We ran DFT (PBEsol) on hcp magnesium [P6_3/mmc] and found that its lowest zone-centre optic mode frequency (negative when imaginary) is 131.9 cm⁻¹.

When CZTS [I-42m] is calculated with DFT (PBE), the mean atomic volume is 20.4 A^3/atom. In the lab, Cu2ZnSnS4 (I-4) shows a volume of 20.02 Å³/atom (293 K, diffraction).

When GeSc2Se2Te2 [I-4m2] is calculated with PET-MAD-S 1.6 (machine-learned potential), the lowest zone-centre optic mode frequency (negative when imaginary) is -97.01 cm⁻¹.

When B2CdHfO6 [R-3] (at 4.5 GPa) is calculated with DFT (PBEsol), the computed direct band gap is 4.711 eV.